How well do first-principles methods describe C11H12O5N2 (P1)?

Volume. Calculations give 9.1 Å³/atom with r2SCAN+rVV10. Experiment gives 9.59 Å³/atom (150 K, diffraction).